Simulation summary

| formula | space group | system | theory | remark | result | experimental value |
|---|---|---|---|---|---|---|
| SrAuIn | Pnma | +1.5% biaxial strain in the (001) plane | GGA-PBEsol | - | mean atomic volume 25.8 Å^3/atom | - |
| Nb1 Pt1 S6 Sn1 | P3m1 | under 4 GPa | DFT-LDA | - | calculated band gap 0.00 eV | - |
| Cd1 Fe4 Ga1 Ni2 | P-4m2 | - | r²SCAN-L | - | calculated band gap 0.00 eV | - |
| Nb3 Sb1 | Pm-3n | - | GGA-PBEsol | - | electronic DOS in a window of about ±0.2 eV centered on the Fermi energy 0.577 states/eV per atom | - |
| 1T-PdTe<sub>2</sub> | - | [0001], [1-100] shear strain component = +2.25% | GGA-PBEsol | - | calculated band gap 0.00 eV | unstrained PdTe2 (P-3m1): band gap = 0 eV (a metal, no gap) |
| LaOs2Ge2 | I4/mmm | on the lattice of PuOs2Ge2 | HSE06 hybrid DFT | - | calculated band gap 0.00 eV | - |
| F6 H8 N2 Ti1 | P-3m1 | under 1 GPa | rev-vdW-DF2 | - | strong-absorption edge at α = 10 × 10⁴ cm⁻¹ 4.957 eV; reflectivity at 589 nm 6.391 %; RI at 589 nm 1.677; 589 nm extinction coefficient 0.000; RI at 193 nm 1.299; 193 nm extinction coefficient 0.402 | - |
| Co1 Mn1 Pd2 | I4/mmm | - | OFR2 | - | magnetic moment 1.56 μB/atom | - |
| Co1 Ge1 O3 | R32 | - | rigid-ion Morse (force field) | - | isotropic shear modulus μ (Hill approximation) 90.98 GPa; Hill Young's modulus E<sub>H</sub> 234.9 GPa; elastic stiffness coefficient c<sub>11</sub> 310.7 GPa; elastic stiffness coefficient c<sub>12</sub> 133.4 GPa; elastic stiffness coefficient c<sub>13</sub> 100.8 GPa; elastic stiffness coefficient c<sub>33</sub> 395.2 GPa | - |
| Co2 Cu2 Pd1 | C2/m | parallel magnetic moments | AM05 | - | calculated band gap 0.00 eV | - |
| F2 O1 | Pnma | under 6 GPa | HSEsol | - | calculated band gap 4.82 eV | - |
| C<sub>8</sub>H<sub>6</sub>N<sub>2</sub>O<sub>2</sub>S<sub>4</sub> | P-1 | under 2 GPa | r²SCANh | - | calculated minimum vertical band gap 1.669 eV | - |
| Br3 Cs1 Pb1 | I4/mcm | - | SevenNet-0 (machine-learned potential) | - | E<sub>form</sub> -1.43 eV per atom | - |
| Ba1 Bi2 Hf1 O6 | R3 | cell parameters taken from SrBi<sub>2</sub>HfO<sub>6</sub> | DFT-LDA | - | calculated band gap 2.91 eV | - |
| Mg7 Mn1 O8 | P4/mmm | uniaxially strained by -1% along [110] | GGA-PBEsol | - | mean atomic volume 9.5 Å^3/atom | - |
| WNb3C2N2 | P3m1 | - | SevenNet-l3i5 (machine-learned potential) | - | elastic stiffness coefficient c<sub>44</sub> 128.3 GPa; Poisson's ratio (Hill) 0.285; polycrystalline longitudinal sound velocity 7.052 km s⁻¹; speed of sound (shear waves, polycrystal) 3.864 km s⁻¹; Θ<sub>D</sub> (elastic) 575.4 K | - |
| Ba2 H1 O3 V1 | Immm | - | PET-OMat-S (machine-learned potential) | - | isotropic shear modulus μ (Hill approximation) 49.06 GPa; Hill Young's modulus E<sub>H</sub> 124.7 GPa; Poisson's ratio (Hill) 0.271; polycrystalline longitudinal sound velocity 5.246 km s⁻¹; speed of sound (shear waves, polycrystal) 2.941 km s⁻¹; Θ<sub>D</sub> (elastic) 389.4 K | - |
| chalcopyrite AgGaTe<sub>2</sub> | - | biaxial ε<sub>∥</sub> = +0.5%, (001) plane | r2SCAN meta-GGA | - | hole conductivity effective mass (directional harmonic mean) 0.165 m₀; ΔE vs. the undeformed cell 0.205 meV per atom; ⟨σ<sub>∥</sub>⟩ (tension positive) 0.234 GPa | - |
| Al2 Mg1 O6 Si1 | R-3 | - | GGA-PBEsol | - | effective mass of electrons 0.39 m₀ | - |
| Br1 Cr2 I1 Te2 | Pmm2 | (110)-layered antiferromagnetic order | r²SCAN+rVV10 | - | largest atomic spin magnetic moment 3.251 μ_B; energy relative to the FM-initialized state 66.89 meV per Cr atom | - |
| NaCl-type YbAs | - | - | HISS | - | calculated band gap 0.00 eV | band gap = 0 eV (a metal, no gap) |
| Ge1 S1 U1 | I4/mmm | - | DFT-LDA | - | magnetic moment 0.52 μB/atom | - |
| Ag2 Mg1 Se1 Sn1 Te3 | Cm | - | HSE06 hybrid DFT | doubtful: it includes the strain energy of another functional's geometry | energy relative to the Cm ordering with 50% unlike pairs -0.393 meV per atom | - |
| Al1 Mg1 Zr6 | Amm2 | - | PET-OMAD-S (machine-learned potential) | - | bulk modulus K 84 GPa | - |